[r²SCAN+rVV10, corrected for spin-orbit coupling] YbAgGe (P-62m, no. 189): energy of formation = -0.61 eV per atom
[BLYP] SrMn2As2 (P-3m1): spin moment of Mn = 3.63 μB [experiment: ordered moment 3.6 μB (trigonal CaAl2Si2-type, for Mn, neutron diffraction)]
[r²SCAN+D4] LiEuPSe4 (Ama2, no. 40) (remark: in its own antiferromagnetic order): net moment = 0.00 μB per atom
[B3LYP] hexagonal close-packed thulium: isotropic shear modulus = 28.9 GPa, isotropic Young's modulus = 71.2 GPa, isotropic Poisson's ratio = 0.230, elastic constant C11 = 89.9 GPa, elastic constant C12 = 30.5 GPa, elastic constant C13 = 19.7 GPa [experiment: shear modulus 30.4 GPa (hcp, 300 K), Young's modulus 75.5 GPa (hcp), Poisson's ratio 0.213 (298 K), C11 92.5 GPa (ultrasonic velocities at room temperature), C12 33.5 GPa (ultrasonic velocities at room temperature)]
[BEEF-vdW] Ni3Sn-type LaAl3 (P63/mmc): energy of formation = -0.45 eV per atom [experiment: formation enthalpy -176 kJ/mol (powder, direct calorimetry)]
[HSE06+D3] Eu2W3O12 (europium(III) tungstate) (C2/c, no. 15) (remark: D3 may have made this false; of the electrons alone, at long wavelengths): refractive index = 1.95, birefringence = 0.0432
[rVV10] UN (Fm-3m): energy of formation = -1.50 eV per atom [experiment: formation enthalpy -290.8 kJ/mol, or -1.507 eV/atom (rock-salt)]
[LAK] CeNiC2 (Amm2, no. 38): volume = 13.8 Å³ per atom
[r²SCAN+D4] Heusler Fe2VSn: volume = 13.6 Å³ per atom [experiment: volume 13.23 Å³/atom (diffraction)]
[r²SCAN+D3] K3Cr2P3S12 (P2_1/c, no. 14): energy of formation = -0.90 eV per atom
[r²SCAN+D4] NaVSi2O6 pyroxene: energy of formation = -2.87 eV per atom
[vdW-DF-cx] chalcopyrite zinc germanium arsenide (I-42d, no. 122): energy of formation = -0.13 eV per atom [experiment: formation enthalpy -73.2 kJ/mol]
[r²SCAN+rVV10] CdI2-type iron(II) iodide: energy of formation = -0.31 eV per atom [experiment: formation enthalpy -113 kJ/mol (298 K)]
[r²SCAN+D4] monoclinic zinc tungstate: longitudinal speed of sound = 5.52 km/s, transverse speed of sound = 2.70 km/s, Debye temperature = 404 K
[HSE06] zinc-blende ZnSe: electronic permittivity = 6.04 [experiment: electronic permittivity 5.7]
[PBE] rock-salt lead selenide: lattice constant a = 6.217 Å [experiment: a = 6.124 Å (298 K)]
[BEEF-vdW] Th7Rh3 (P6_3mc, no. 186): net moment = 0.00 μB per atom
[PBE0, Reuss's bound, as under hydrostatic pressure] BaZnF4 (Cmc21): bulk modulus = 58 GPa
[PBE] Na2MnGe2Se6 (I4/mcm, no. 140): spin moment of Mn = 4.14 μB
[LC-ωPBE] NiTa2O6 (P42/mnm), on the r2SCAN+U structure: theoretical band gap = 9.84 eV
[revTPSS] γ-copper(I) iodide: isotropic shear modulus = 14.6 GPa, isotropic Young's modulus = 39.3 GPa, isotropic Poisson's ratio = 0.348, elastic constant C11 = 54.4 GPa, elastic constant C12 = 37.6 GPa, elastic constant C13 = 37.6 GPa [experiment: C11 45.1 GPa (sphalerite), C12 30.7 GPa (sphalerite)]
[LDA] Ce15B8N25 (R-3c, no. 167): spin moment of Ce = 0.00 μB
[revPBE+D3] hcp Hf (P63/mmc): elastic constant C33 = 210 GPa, elastic constant C44 = 56.4 GPa, elastic constant C66 = 60.4 GPa [experiment: C33 196.9 GPa (single crystal, 298 K), C44 55.7 GPa (hcp, 298 K), C66 55.1 GPa (hcp, single crystal, 173 K, contains 4.1 mass% Zr)]
[PBE+D3] rock-salt sodium fluoride: energy of formation = -2.80 eV per atom [experiment: formation enthalpy -576.5 kJ/mol (rocksalt, 298 K)]